Compound  Space group  System  Functional  Ionization energy [eV]  observed
wurtzite AsIn (10-10)  P6_3mc  15.1 Å thick  HSE06  5.22  AsIn (F-43m): ionisation energy 5.42 eV
La3ScGe3  P-6m2  (11-20) surface, 9.4 Å film  r²SCAN  3.03  -
HfZrS3Se  Cm  sheet, 1 layer  PBE+D3(BJ)  6.00  -
N2SiZn (11-20)  R3m  7.6 Å thick  optB88-vdW  5.72  -
CaO3Zr (11-20)  P3m1  5.3 Å thick  HSE06@PBE  6.27  -
ordered Rb0.5K0.5H (11-20)  R-3m  8.3 Å thick  PBE+D3(BJ)  3.33  -
S4SnZr  -  two-dimensional (2D) nanosheet  HSE03  7.02  -
ordered In0.5Ga0.5N (11-20)  R3m  6.8 Å thick  PBE  5.35  -
wurtzite AlAs (11-20)  -  10.0 Å thick  PBEsol  5.47  AlAs (F-43m): ionisation energy 6 eV
zinc-blende Sn0.5Ge0.5 (110)  -  8.8 Å layer with hydrogen surface passivation  PBE  4.54  -
rutile O2Ti (100)  -  4.6 Å thick  revPBE  7.83  O2Ti (P42/mnm): ionisation energy 8.2 eV ((110) face)
ordered BiSbSe0.5Te2.5 (010)  Cm  4.3 Å thick  PBE  4.71  -